Relaxed structures from a DFT study of interstitial Ru in PbZrO3 (Pbam)

They can include metastable forms and reference structures, such as a clean host or a free molecule. Learned potentials proposed many of the starting structures, and made any amorphous part.

A periodic cell (O48Pb16RuZr16, charge +1, net moment 1 μB), relaxed in HSE06:
81
Lattice="-5.9157 0 8.2202 5.9157 0 8.2202 0 11.8259 0" pbc="T T T"
O -0.143 8.985 1.822
O 0.188 2.826 1.895
Zr 1.413 4.489 2.026
Zr -1.402 7.399 2.069
O 0.002 5.927 2.198
O -0.069 11.787 2.371
Ru 2.955 0.008 4.108
O -1.384 1.793 4.109
Pb 0.957 1.783 4.108
O 1.621 4.12 4.108
Pb -1.862 4.5 4.105
Pb 1.861 7.392 4.114
O -1.646 7.718 4.109
O 1.531 10.186 4.108
Pb -1.205 10.532 4.109
O -2.959 5.919 5.799
O 2.958 5.919 5.761
O -0.069 11.787 5.848
O -2.961 0.008 5.94
O 0.008 5.932 6.019
Zr -1.401 7.399 6.149
O 2.955 0.007 6.249
Zr -1.564 1.471 6.186
Zr 4.402 1.485 6.189
Zr 1.413 4.488 6.191
Zr -4.358 10.371 6.186
Zr 1.509 10.357 6.189
O 0.186 2.828 6.323
O -2.807 3.078 6.417
O 3.138 3.103 6.407
O 2.769 8.735 6.404
O -3.117 8.761 6.414
O -0.145 8.986 6.394
O -1.179 1.185 8.195
O 4.738 1.185 8.243
Pb -4.728 1.547 8.23
Pb 1.186 1.544 8.205
Pb -1.793 4.359 8.207
Pb 4.123 4.358 8.229
O -4.15 4.76 8.216
O 1.766 4.76 8.221
O -1.771 7.082 8.216
O 4.145 7.082 8.221
Pb -4.128 7.483 8.208
Pb 1.788 7.482 8.23
Pb -1.192 10.297 8.233
Pb 4.723 10.294 8.207
O -4.744 10.657 8.193
O 1.173 10.656 8.242
O 0.139 2.856 10.042
O -2.775 3.106 10.032
O 3.112 3.081 10.023
O -3.143 8.74 10.029
O 2.802 8.763 10.02
O -0.191 9.014 10.114
O -2.961 0.008 10.188
Zr -1.514 1.484 10.248
Zr -1.418 7.353 10.247
Zr -4.407 10.356 10.248
Zr 4.353 1.47 10.251
Zr 1.396 4.442 10.288
Zr 1.558 10.371 10.251
O -0.011 5.911 10.418
O 2.955 0.008 10.497
O 0.064 0.055 10.588
O 2.954 5.922 10.637
O -2.962 5.922 10.675
Pb 1.201 1.308 12.329
O -1.537 1.656 12.329
O 1.641 4.124 12.328
Pb -1.866 4.448 12.325
Pb 1.856 7.341 12.332
O -1.626 7.722 12.329
O 1.378 10.049 12.328
Pb -0.962 10.057 12.329
O 0.064 0.055 14.066
O -0.007 5.915 14.239
Zr 1.397 4.442 14.368
Zr -1.417 7.352 14.411
O -0.194 9.016 14.542
O 0.138 2.857 14.615

A periodic cell (O48Pb16RuZr16), relaxed in HSE06:
81
Lattice="-5.9157 0 8.2202 5.9157 0 8.2202 0 11.8259 0" pbc="T T T"
O 0.144 2.863 1.854
O -0.154 8.998 1.857
Zr 1.397 4.479 2.027
Zr -1.404 7.404 2.066
O -0.001 5.936 2.197
O -0.066 11.812 2.377
Ru 2.948 0.01 4.108
O -1.654 1.652 4.109
Pb 0.974 1.736 4.106
O 1.655 4.181 4.108
Pb -1.872 4.467 4.104
Pb 1.871 7.363 4.112
O -1.668 7.754 4.109
O 1.524 10.188 4.108
Pb -1.232 10.537 4.108
O -2.961 5.922 5.757
O 2.957 5.919 5.808
O -0.066 11.812 5.841
O 0.005 5.94 6.02
O -2.968 0.015 6.184
Zr -1.567 1.48 6.187
Zr 4.396 1.482 6.177
Zr 1.397 4.477 6.19
Zr -1.402 7.404 6.151
Zr -4.356 10.36 6.185
Zr 1.515 10.361 6.176
O 2.95 0.013 6.251
O 0.141 2.865 6.364
O -2.805 3.097 6.446
O 3.123 3.092 6.405
O -3.115 8.746 6.444
O 2.787 8.749 6.402
O -0.155 9 6.359
O -1.155 1.172 8.22
O 4.761 1.173 8.218
Pb -4.722 1.51 8.213
Pb 1.193 1.505 8.221
Pb -1.794 4.361 8.225
Pb 4.122 4.362 8.211
O -4.156 4.772 8.21
O 1.76 4.77 8.227
O -1.765 7.069 8.211
O 4.151 7.067 8.226
Pb -4.125 7.48 8.227
Pb 1.79 7.481 8.211
Pb -1.194 10.332 8.213
Pb 4.721 10.327 8.228
O -4.766 10.673 8.218
O 1.15 10.674 8.218
O -2.79 3.095 10.034
O 3.115 3.101 9.996
O -3.125 8.752 10.032
O 2.805 8.75 9.988
O 0.154 2.837 10.085
O -0.141 8.972 10.065
O -2.963 0.011 10.186
Zr 4.349 1.48 10.249
Zr -1.4 7.365 10.249
O 2.949 0.014 10.252
Zr -1.518 1.481 10.261
Zr 1.398 4.436 10.286
Zr -4.4 10.36 10.259
Zr 1.56 10.359 10.252
O -0.012 5.898 10.418
O 0.052 0.022 10.603
O -2.964 5.924 10.629
O 2.953 5.924 10.68
Pb 1.234 1.299 12.329
O -1.541 1.654 12.329
O 1.666 4.088 12.329
Pb -1.874 4.479 12.325
Pb 1.868 7.372 12.333
O -1.66 7.658 12.329
Pb -0.986 10.118 12.331
O 1.659 10.193 12.328
O 0.051 0.022 14.052
O -0.006 5.902 14.238
Zr 1.399 4.436 14.37
Zr -1.4 7.362 14.408
O 0.152 2.838 14.573
O -0.144 8.974 14.59

A periodic cell (O48Pb16RuZr16, charge -1, net moment 1 μB), relaxed in HSE06:
81
Lattice="-5.9157 0 8.2202 5.9157 0 8.2202 0 11.8259 0" pbc="T T T"
O 0.036 2.985 1.82
O -0.258 9.077 1.833
Zr 1.395 4.47 2.017
Zr -1.403 7.41 2.041
O 0.099 6.048 2.167
O 0.015 0.063 2.4
Pb 1.055 1.61 4.093
O -1.83 1.689 4.095
O 1.693 4.237 4.097
Pb -1.866 4.43 4.098
Pb 1.795 7.424 4.099
O -1.615 7.771 4.096
O 1.102 9.832 4.095
Pb -1.205 10.341 4.078
O -2.894 5.89 5.736
O 0.011 0.061 5.798
O 3.066 5.858 5.87
O 0.096 6.046 6.026
Zr -1.541 1.483 6.137
Zr 1.513 10.377 6.089
Zr 4.389 1.5 6.163
Zr 1.392 4.468 6.176
Zr -1.404 7.412 6.15
Zr -4.346 10.372 6.203
O -2.877 11.763 6.247
O 3.038 11.765 6.22
O -3.171 8.714 6.35
O 2.721 8.699 6.272
O 0.036 2.986 6.377
O 3.066 3.06 6.42
O -0.244 9.064 6.372
O -2.882 3.043 6.478
Pb -4.743 1.468 8.07
O -1.183 1.194 8.191
O 4.732 1.191 8.222
Pb -1.786 4.301 8.233
Pb 4.128 4.308 8.174
O -4.159 4.854 8.203
O 1.759 4.853 8.21
O -1.776 7.162 8.199
O 4.142 7.162 8.215
Pb -4.156 7.463 8.243
Pb 1.756 7.465 8.165
Pb -1.216 10.377 8.181
Pb 4.696 10.385 8.233
O 1.181 10.598 8.163
Pb 1.168 1.461 8.338
O -4.738 10.593 8.25
O 3.032 3.042 9.935
O 0.061 2.99 9.956
O -2.853 3.057 9.988
O -3.197 8.698 10.139
O 2.737 8.707 10.07
O -0.21 9.063 10.133
Zr -1.41 7.351 10.227
Zr 1.569 10.374 10.211
O 3.056 11.745 10.168
O -2.871 11.761 10.189
Zr -1.526 1.501 10.251
Zr 4.375 1.488 10.274
Zr 1.41 4.453 10.253
Zr -4.398 10.376 10.321
O 0.205 0.21 10.391
O 0.103 6.023 10.393
O -2.851 5.859 10.546
O 3.025 5.89 10.68
Ru -2.753 0.066 12.315
Pb 1.227 1.298 12.322
O -1.291 1.771 12.317
O 1.653 4.109 12.316
Pb -1.868 4.527 12.321
Pb 1.867 7.341 12.307
O -1.61 7.647 12.317
Pb -0.996 9.957 12.319
O 1.475 10.328 12.316
O 0.195 0.202 14.24
O 0.095 6.015 14.241
Zr 1.411 4.456 14.379
Zr -1.41 7.353 14.406
O -0.206 9.06 14.495
O 0.067 2.983 14.675

A periodic cell (O48Pb16RuZr16, charge -2), relaxed in HSE06 with forces of up to 0.13 eV/Å left:
81
Lattice="-5.9157 0 8.2202 5.9157 0 8.2202 0 11.8259 0" pbc="T T T"
O 0.032 2.992 1.828
O -0.279 9.059 1.812
Zr 1.398 4.461 2.016
Zr -1.413 7.407 2.029
O 0.104 6.055 2.175
Zr 1.552 10.399 2.258
O -0.001 0.044 2.397
Pb 1.063 1.53 4.093
O -1.87 1.703 4.095
O 1.706 4.255 4.097
Pb -1.876 4.43 4.098
Pb 1.758 7.376 4.098
O -1.645 7.769 4.096
O 0.885 9.632 4.096
Pb -1.304 10.278 4.073
O -2.892 5.881 5.732
O -0.005 0.04 5.798
O 3.083 5.844 5.895
Zr 1.547 10.399 5.934
O 0.099 6.049 6.02
Zr -1.539 1.489 6.131
Zr 4.409 1.512 6.164
Zr 1.393 4.459 6.177
Zr -1.415 7.41 6.161
O 2.716 8.688 6.215
Zr -4.358 10.378 6.223
O -2.881 11.771 6.247
O 3.061 11.79 6.198
O -3.18 8.715 6.337
O 0.031 2.992 6.367
O 3.07 3.068 6.424
O -0.256 9.039 6.397
O -2.883 3.042 6.485
Pb -4.727 1.431 8.087
Pb 1.743 7.523 8.114
Pb -1.166 10.384 8.129
O 1.218 10.601 8.129
O -1.175 1.21 8.179
O 4.737 1.213 8.234
Pb -1.784 4.304 8.244
Pb 4.128 4.312 8.163
O -4.162 4.865 8.21
O 1.756 4.861 8.204
O -1.79 7.179 8.204
O 4.128 7.178 8.21
Pb 1.186 1.416 8.322
Pb -4.167 7.523 8.291
Pb 4.747 10.394 8.284
O -4.699 10.59 8.285
O 0.058 3.014 9.934
O 3.031 3.042 9.931
O -2.853 3.059 9.977
O 2.724 8.706 10.084
O -0.216 9.074 10.121
Zr -1.506 1.513 10.25
Zr 1.414 4.456 10.242
Zr -1.406 7.352 10.232
O -3.205 8.684 10.199
Zr 1.557 10.38 10.193
O -2.843 11.782 10.21
O 3.054 11.752 10.166
Zr 4.377 1.494 10.28
O 0.232 0.236 10.355
O 0.113 6.033 10.379
O -2.83 5.841 10.522
O 3.027 5.882 10.685
Ru -2.687 0.118 12.314
Pb 1.254 1.28 12.324
O -1.239 1.814 12.317
O 1.649 4.106 12.316
Pb -1.859 4.535 12.326
Pb 1.857 7.354 12.304
O -1.565 7.608 12.317
Pb -1.068 9.945 12.319
O 1.475 10.356 12.316
O 0.217 0.223 14.278
O 0.1 6.019 14.254
Zr 1.416 4.461 14.391
Zr -1.405 7.356 14.402
O -0.209 9.066 14.507
O 0.07 3.002 14.698

A periodic cell (O48Pb16RuZr16, charge -3, net moment 1 μB), relaxed in HSE06 with forces of up to 0.16 eV/Å left:
81
Lattice="-5.9157 0 8.2202 5.9157 0 8.2202 0 11.8259 0" pbc="T T T"
O -0.296 9.044 1.833
O 0.102 2.902 1.924
Zr 1.422 4.45 2.029
Zr -1.423 7.379 2.008
O 0.07 5.999 2.204
Zr 1.543 10.419 2.303
O -0.044 0.003 2.367
Pb -1.35 10.247 3.982
O -2.123 1.621 4.077
Pb 0.962 1.644 4.131
O 1.669 4.167 4.129
Pb 1.786 7.353 4.057
O -1.673 7.782 4.115
O 0.885 9.611 4.112
Pb -1.869 4.454 4.181
O -2.974 5.912 5.724
O 3 5.887 5.869
Zr 1.559 10.402 5.912
O -0.033 5.907 6.021
O -0.127 11.7 5.97
Zr -1.495 1.486 6.093
O 2.939 0.082 6.214
Zr 1.416 4.502 6.212
Zr -1.448 7.389 6.182
Zr -4.363 10.396 6.196
O -3.064 0.148 6.289
O 2.797 8.745 6.26
O 3.193 3.139 6.419
O -2.719 3.163 6.396
O 0.183 2.904 6.497
O -3.087 8.791 6.46
O -0.14 8.871 6.472
Pb 1.675 7.746 8.104
Pb -1.073 10.382 8.067
O 1.3 10.443 8.141
O 4.779 1.236 8.236
O -1.211 1.288 8.184
Pb -4.638 1.355 8.198
Pb -1.746 4.284 8.249
Pb 4.122 4.341 8.205
O -4.188 4.767 8.21
O 1.785 4.804 8.233
O -1.816 7.092 8.227
O 4.171 7.14 8.214
Pb 1.174 1.522 8.275
Pb -4.16 7.612 8.299
Pb 4.766 10.417 8.276
O -4.702 10.622 8.309
O 3.073 3.051 9.918
O 0.137 2.936 9.975
O -2.801 3.087 9.992
O -0.166 8.961 10.028
O 2.718 8.669 10.108
O 3.066 11.723 10.115
O -2.904 0.006 10.213
O -3.216 8.687 10.182
Zr 1.54 10.418 10.238
Zr -1.491 1.487 10.28
Zr 4.372 1.482 10.299
Zr 1.428 4.465 10.264
Zr -1.408 7.353 10.254
O 0.132 0.089 10.366
O 0.059 5.96 10.434
O -2.907 5.857 10.58
O 3.007 5.878 10.712
Pb 1.842 7.47 12.21
Ru -2.835 0.19 12.32
O -1.275 1.833 12.329
O 1.667 4.019 12.317
O -1.623 7.648 12.32
Pb -1.086 10.097 12.34
O 1.768 10.242 12.339
Pb -1.865 4.462 12.381
Pb 1.357 1.493 12.459
O -0.029 5.867 14.226
O 0.031 11.809 14.218
Zr -1.479 1.481 14.382
Zr 1.419 4.468 14.41
Zr -1.406 7.369 14.401
O 0.274 2.795 14.567
O -0.096 8.943 14.568

A periodic cell (O48Pb16RuZr16, charge -4), relaxed in HSE06:
81
Lattice="-5.9157 0 8.2202 5.9157 0 8.2202 0 11.8259 0" pbc="T T T"
O -0.294 9.03 1.849
O 0.117 2.906 1.863
Zr 1.425 4.462 2.024
Zr -1.437 7.374 1.996
Zr -1.54 1.472 2.143
O 0.047 5.98 2.213
Zr 1.551 10.408 2.321
O -0.022 11.821 2.264
Pb -1.405 10.241 3.991
O -2.255 1.575 4.094
Pb 0.922 1.686 4.104
O 1.645 4.163 4.121
Pb 1.796 7.341 4.073
O -1.686 7.798 4.127
O 0.924 9.589 4.119
Pb -1.871 4.458 4.174
O -2.988 5.923 5.705
O 2.989 5.899 5.834
Zr 1.579 10.404 5.903
O -0.042 5.885 6.025
O -0.118 11.697 6.012
Zr -1.498 1.482 6.062
O 2.906 0.12 6.23
Zr 4.429 1.48 6.159
Zr 1.428 4.487 6.21
Zr -1.453 7.372 6.192
Zr -4.359 10.404 6.191
O -3.039 0.131 6.345
O 2.796 8.742 6.294
O -2.705 3.182 6.371
O 3.224 3.164 6.41
O 0.212 2.877 6.458
O -3.067 8.786 6.499
O -0.134 8.853 6.487
Pb -1.065 10.398 8.036
Pb 1.617 7.791 8.135
O 4.745 1.246 8.24
O -1.222 1.347 8.184
Pb -1.739 4.267 8.231
Pb 4.14 4.321 8.23
O -4.186 4.772 8.203
O 1.783 4.772 8.232
O -1.827 7.037 8.22
O 4.226 7.13 8.209
O 1.32 10.451 8.164
Pb -4.672 1.343 8.251
Pb 1.155 1.45 8.273
Pb -4.174 7.658 8.283
O -4.688 10.567 8.301
Pb 4.746 10.464 8.354
O -0.12 8.871 9.869
O 0.147 2.929 10.012
O -2.801 3.099 9.975
O 3.102 3.067 9.963
O -3.193 8.694 10.144
O 2.723 8.67 10.099
O 3.076 11.686 10.143
O -2.912 0.012 10.216
Zr -1.418 7.353 10.245
O 0.12 0.102 10.334
Zr -1.51 1.503 10.285
Zr 1.422 4.467 10.258
Zr 1.49 10.384 10.311
O 0.037 5.936 10.441
O -2.917 5.858 10.599
O 2.992 5.886 10.722
Pb 1.831 7.477 12.24
Ru -2.88 0.198 12.335
O -1.268 1.846 12.329
O 1.659 4.023 12.321
O -1.626 7.687 12.303
Pb -1.02 10.185 12.291
Pb 1.309 1.558 12.441
Pb -1.857 4.465 12.399
O 2.03 10.213 12.378
O -0.045 5.865 14.201
O 0.036 11.808 14.207
Zr 1.406 4.481 14.413
Zr -1.415 7.409 14.393
O -0.067 8.929 14.514
O 0.273 2.804 14.576

A periodic cell (O48Pb16RuZr16, charge +2, net moment 2 μB), relaxed in HSE06 with forces of up to 0.14 eV/Å left:
81
Lattice="-5.9157 0 8.2202 5.9157 0 8.2202 0 11.8259 0" pbc="T T T"
O -0.151 8.988 1.805
O 0.187 2.824 1.901
Zr 1.415 4.496 2.022
Zr -1.409 7.392 2.072
O 0.007 5.933 2.195
O -0.068 11.79 2.378
Ru 2.955 0.008 4.108
O -1.381 1.814 4.109
Pb 0.907 1.839 4.108
O 1.605 4.121 4.108
Pb -1.856 4.496 4.105
Pb 1.855 7.382 4.113
O -1.646 7.713 4.109
O 1.546 10.186 4.108
Pb -1.243 10.552 4.108
O -2.958 5.919 5.812
O 2.958 5.919 5.751
O -0.068 11.79 5.841
O -2.961 0.008 5.906
O 0.012 5.937 6.021
O 2.957 0.006 6.137
Zr -1.408 7.392 6.146
Zr -1.568 1.469 6.193
Zr 4.443 1.52 6.196
Zr 1.416 4.495 6.194
Zr 1.467 10.321 6.197
Zr -4.354 10.372 6.193
O 0.184 2.826 6.317
O -2.812 3.072 6.419
O 3.139 3.097 6.409
O 2.768 8.74 6.406
O -3.113 8.766 6.416
O -0.152 8.989 6.412
O -1.195 1.17 8.2
O 4.722 1.17 8.238
Pb -4.719 1.558 8.246
Pb 1.196 1.556 8.187
Pb -1.791 4.369 8.196
Pb 4.125 4.368 8.24
O -4.147 4.762 8.216
O 1.769 4.763 8.22
O -1.774 7.08 8.217
O 4.143 7.08 8.22
Pb -4.13 7.473 8.197
Pb 1.786 7.471 8.242
Pb -1.201 10.285 8.25
Pb 4.713 10.283 8.191
O -4.727 10.672 8.199
O 1.189 10.671 8.237
O 0.146 2.854 10.024
O -2.774 3.102 10.03
O 3.108 3.076 10.021
O -3.144 8.745 10.028
O 2.807 8.769 10.019
O -0.19 9.016 10.121
Zr -1.472 1.52 10.24
Zr 4.348 1.469 10.243
Zr -1.421 7.346 10.243
Zr -4.448 10.321 10.24
Zr 1.563 10.372 10.244
O -2.962 0.01 10.3
Zr 1.403 4.449 10.291
O -0.016 5.905 10.416
O 2.956 0.007 10.531
O 0.063 0.053 10.595
O 2.954 5.923 10.625
O -2.962 5.922 10.686
Pb 1.239 1.288 12.329
O -1.552 1.656 12.329
O 1.641 4.129 12.328
Pb -1.861 4.459 12.324
Pb 1.851 7.345 12.332
O -1.61 7.721 12.329
Pb -0.912 10.002 12.329
O 1.375 10.028 12.328
O 0.064 0.054 14.059
O -0.011 5.91 14.242
Zr 1.404 4.449 14.365
Zr -1.421 7.345 14.415
O -0.192 9.019 14.536
O 0.145 2.854 14.633

A periodic cell (O48Pb16RuZr16, charge +4, net moment 4 μB), relaxed in HSE06 with forces of up to 0.19 eV/Å left:
81
Lattice="-5.9157 0 8.2202 5.9157 0 8.2202 0 11.8259 0" pbc="T T T"
O 0.207 2.865 1.945
O -0.272 9.12 1.891
Zr 1.457 4.63 2.109
Zr -1.431 7.385 2.055
O 0.17 0.187 2.211
O 0.049 6.004 2.162
O -1.397 1.736 4.126
O 1.634 4.227 4.135
Pb -1.816 4.362 4.108
O -1.595 7.773 4.112
O 1.263 10.056 4.092
Pb 1.878 7.438 4.181
Pb -1.143 10.19 4.178
Pb 1.237 1.537 4.784
O 2.983 5.932 5.845
O -0.012 0.023 5.923
O -2.924 5.892 5.856
O 2.806 0.11 6.03
O -0.025 5.909 6.126
Zr -1.428 7.373 6.144
Zr -4.39 10.241 6.135
O -3.079 0.055 6.161
Zr -1.6 1.438 6.163
Zr 4.324 1.452 6.159
Zr 1.425 4.539 6.177
Zr 1.524 10.302 6.175
O 0.232 2.803 6.349
O 3.135 3.111 6.279
O 2.775 8.733 6.308
O -0.216 9.048 6.32
O -2.802 3.073 6.399
O -3.105 8.735 6.375
Pb -4.703 1.301 7.549
Pb -1.788 4.457 8.095
O -1.182 1.218 8.222
O 4.643 1.321 8.206
Pb 4.149 4.299 8.22
O 1.828 4.748 8.23
O -4.114 4.78 8.235
O -1.769 7.076 8.221
O 4.154 7.148 8.225
Pb -4.117 7.412 8.169
Pb 1.788 7.427 8.239
Pb -1.168 10.286 8.213
Pb 4.734 10.315 8.164
O -4.728 10.522 8.211
O 1.2 10.576 8.217
Pb 1.186 1.454 8.279
O -3.008 2.843 10.125
O 0.159 2.866 10.101
O 3.146 3.099 10.087
O -3.148 8.696 10.105
O 2.718 8.672 10.113
O -0.242 9.052 10.133
Zr -4.421 10.2 10.247
O -3.062 0.096 10.332
Ru -4.386 1.514 10.268
Zr -1.353 1.455 10.28
Zr 4.298 1.457 10.291
Zr 1.446 4.475 10.276
Zr -1.38 7.338 10.263
Zr 1.563 10.339 10.269
O 2.999 11.777 10.348
O 0.134 6.014 10.41
O 0.041 0.019 10.498
O -2.852 5.846 10.599
O 3.015 5.907 10.65
Pb 1.807 7.331 12.219
Pb -1.117 10.139 12.247
Pb 1.136 1.574 12.326
O -1.29 1.739 12.327
O 1.672 4.114 12.328
O -1.616 7.733 12.327
O 1.272 10.058 12.323
Pb -1.802 4.426 12.488
O -0.007 5.905 14.241
O 0.046 0.076 14.256
Zr 1.428 4.496 14.379
Zr -1.398 7.369 14.41
O 0.189 2.839 14.463
O -0.208 9.031 14.536

A periodic cell (O48Pb16RuZr16, charge +3, net moment 3 μB), relaxed in HSE06 with forces of up to 0.15 eV/Å left:
81
Lattice="-5.9157 0 8.2202 5.9157 0 8.2202 0 11.8259 0" pbc="T T T"
O 0.112 2.952 1.939
O -0.274 9.13 1.907
Zr 1.401 4.58 2.1
Zr -1.428 7.396 2.053
O 0.174 0.177 2.231
O 0.07 6.04 2.175
O -1.425 1.744 4.131
O 1.642 4.229 4.138
Pb -1.812 4.369 4.106
Pb 1.863 7.416 4.142
O -1.606 7.78 4.112
O 1.272 10.034 4.095
Pb -1.129 10.204 4.141
Pb 1.261 1.554 4.76
O -2.92 5.888 5.838
O 0.001 0.03 5.911
O 2.994 5.92 5.853
O 2.835 0.082 6.018
O -0.014 5.926 6.099
Zr -1.432 7.376 6.149
Zr -4.386 10.252 6.139
O -3.049 0.032 6.168
Zr -1.593 1.431 6.159
Zr 4.331 1.445 6.158
Zr 1.418 4.543 6.185
Zr 1.526 10.306 6.17
O 0.216 2.819 6.342
O 3.113 3.087 6.288
O 2.77 8.729 6.327
O -0.216 9.043 6.329
O -2.816 3.061 6.421
O -3.118 8.725 6.376
Pb -4.695 1.333 7.583
Pb -1.819 4.414 8.137
O -1.175 1.216 8.225
O 4.646 1.304 8.198
Pb 4.151 4.279 8.216
O 1.809 4.746 8.23
O -4.126 4.79 8.231
O -1.77 7.078 8.221
O 4.162 7.156 8.227
Pb -4.129 7.409 8.184
Pb 1.792 7.445 8.232
Pb -1.167 10.286 8.215
Pb 4.745 10.326 8.191
O -4.726 10.504 8.215
O 1.202 10.569 8.219
Pb 1.173 1.488 8.295
O -3.005 2.85 10.109
O 0.144 2.868 10.097
O 3.113 3.085 10.063
O -3.163 8.669 10.114
O 2.72 8.678 10.106
O -0.248 9.053 10.143
O -2.976 -0.001 10.343
Zr -1.399 1.413 10.286
Ru -4.387 1.507 10.271
Zr 4.338 1.492 10.29
Zr 1.433 4.468 10.276
Zr -1.39 7.328 10.262
Zr -4.376 10.235 10.252
Zr 1.582 10.361 10.268
O 3.038 11.768 10.341
O 0.125 6.008 10.42
O 0.079 0.042 10.499
O -2.857 5.831 10.6
O 3.018 5.904 10.649
Pb 1.814 7.337 12.225
Pb -1.114 10.131 12.241
Pb 1.127 1.56 12.316
O -1.282 1.737 12.325
O 1.673 4.109 12.327
O -1.623 7.731 12.326
O 1.293 10.068 12.321
Pb -1.834 4.431 12.45
O 0.013 5.933 14.244
O 0.071 0.093 14.252
Zr 1.422 4.5 14.372
Zr -1.403 7.376 14.407
O 0.167 2.865 14.483
O -0.214 9.041 14.52

A periodic cell (O48Pb16RuZr16, charge +5, net moment 3 μB), relaxed in DD-RSH-CAM with forces of up to 0.11 eV/Å left:
81
Lattice="-5.9157 0 8.2202 5.9157 0 8.2202 0 11.8259 0" pbc="T T T"
O 0.151 0.184 2.041
O 0.218 2.835 2.025
Zr -1.403 7.331 2.049
Zr 1.46 4.651 2.071
O -0.025 5.916 2.106
O -0.267 9.085 2.053
Pb -1.79 4.208 4.045
O -1.332 1.681 4.141
O 1.687 4.312 4.11
O -1.658 7.66 4.11
O 1.238 10.194 4.095
Pb -1.157 10.05 4.154
Pb 1.905 7.494 4.255
Pb 1.087 1.431 4.7
O 2.978 5.947 5.939
O -0.028 0.055 6.004
O 2.698 0.205 5.974
Zr 4.286 1.409 6.108
O 3.236 3.154 6.13
Zr 1.445 4.558 6.148
Zr -1.391 7.342 6.138
O -0.19 9.024 6.141
Zr -4.409 10.274 6.138
Zr -1.626 1.414 6.218
O 0.311 2.764 6.189
O -2.934 5.934 6.216
O -0.009 5.895 6.169
O 2.771 8.756 6.16
Zr 1.494 10.313 6.165
O -2.726 3.12 6.263
O -3.105 8.79 6.279
O -3.229 0.204 6.363
Pb -4.772 1.37 7.588
Pb -1.841 4.337 8.03
Pb -4.001 7.542 8.097
O -1.227 1.655 8.219
O 4.517 1.681 8.206
Pb 4.173 4.083 8.205
O 1.743 4.274 8.218
O -4.175 4.463 8.243
O -1.631 7.513 8.226
O 4.226 7.547 8.226
O 1.271 10.145 8.213
Pb 4.784 10.119 8.164
O -4.707 10.205 8.234
Pb 1.179 1.749 8.262
Pb 1.817 7.672 8.278
Pb -1.141 10.05 8.345
Ru -4.396 1.505 10.242
O -3.03 2.789 10.242
O -3.08 8.758 10.22
O -0.057 11.739 10.203
O -3.084 0.108 10.261
Zr -1.327 1.41 10.278
Zr 4.289 1.422 10.283
O 0.249 2.801 10.267
O 3.209 3.124 10.292
Zr 1.463 4.535 10.262
O 0.118 5.982 10.344
Zr -1.384 7.287 10.28
O 2.691 8.692 10.258
O -0.209 9.003 10.277
Zr -4.411 10.182 10.277
Zr 1.549 10.406 10.291
O 2.957 11.821 10.278
O -2.876 5.872 10.402
O 2.959 5.952 10.482
Pb 1.841 7.458 12.1
Pb -1.148 10.021 12.247
O -1.208 1.63 12.331
Pb 1.198 1.805 12.289
O 1.686 4.196 12.349
O -1.624 7.643 12.34
O 1.253 10.228 12.335
Pb -1.85 4.396 12.504
O -0.053 5.853 14.335
O 0.317 2.756 14.42
Zr 1.449 4.565 14.406
Zr -1.384 7.337 14.413
O -0.204 9.034 14.414
O -0.05 0.039 14.602

A periodic cell (O48Pb16RuZr16, charge +4, net moment 2 μB), relaxed in DD-RSH-CAM:
81
Lattice="-5.9157 0 8.2202 5.9157 0 8.2202 0 11.8259 0" pbc="T T T"
O 0.078 0.134 2.019
O 0.215 2.852 2
Zr -1.402 7.336 2.047
O -0.249 9.063 2.035
Zr 1.466 4.637 2.081
O -0.033 5.907 2.124
Pb -1.791 4.239 3.999
O -1.375 1.683 4.141
O 1.682 4.31 4.113
O -1.632 7.689 4.106
O 1.23 10.207 4.098
Pb -1.153 10.04 4.164
Pb 1.889 7.427 4.271
Pb 1.129 1.446 4.681
O 2.974 5.952 5.898
O -0.006 0.075 6.027
O 2.72 0.185 5.984
O -2.973 5.984 6.009
Zr 4.295 1.405 6.136
O 3.223 3.144 6.107
O 0.047 5.942 6.123
O -0.203 9.034 6.148
Zr -4.409 10.271 6.136
Zr -1.612 1.419 6.181
O 0.297 2.771 6.176
Zr 1.438 4.534 6.168
Zr -4.438 4.572 6.191
Zr -1.392 7.319 6.15
O 2.766 8.746 6.169
Zr 1.495 10.308 6.159
O -3.219 0.196 6.346
O -2.77 3.09 6.34
O -3.095 8.809 6.265
Pb -4.707 1.387 7.588
O -1.229 1.658 8.215
O 4.454 1.702 8.207
Pb -1.854 4.131 8.211
Pb 4.179 4.064 8.229
O 1.766 4.324 8.22
O -4.161 4.56 8.237
O -1.646 7.473 8.219
O 4.213 7.5 8.223
Pb -3.994 7.584 8.165
Pb 4.81 10.146 8.169
O -4.691 10.194 8.226
O 1.276 10.161 8.21
Pb 1.14 1.631 8.294
Pb 1.829 7.681 8.268
Pb -1.142 10.079 8.342
O -0.051 11.769 10.129
Ru -4.402 1.521 10.207
O -2.921 2.912 10.185
O 2.707 8.703 10.246
O -3.077 8.791 10.182
O 2.905 0.028 10.273
O -3.087 0.119 10.259
Zr -1.378 1.422 10.311
Zr 4.308 1.389 10.287
O 0.247 2.799 10.261
O 3.232 3.146 10.288
Zr 1.462 4.518 10.253
O 0.109 5.971 10.343
Zr -1.38 7.286 10.281
O -0.222 9.018 10.255
Zr -4.429 10.219 10.284
Zr 1.54 10.39 10.301
O -2.91 5.927 10.448
O 2.962 5.945 10.555
Pb 1.877 7.397 12.183
O -1.203 1.61 12.339
Pb 1.209 1.809 12.29
O 1.685 4.154 12.343
O -1.607 7.665 12.335
Pb -1.164 10.004 12.262
O 1.214 10.257 12.335
Pb -1.854 4.353 12.484
O -0.043 5.853 14.31
O 0.313 2.751 14.432
Zr -1.378 7.317 14.411
O -0.214 9.033 14.421
O -0.046 0.039 14.649
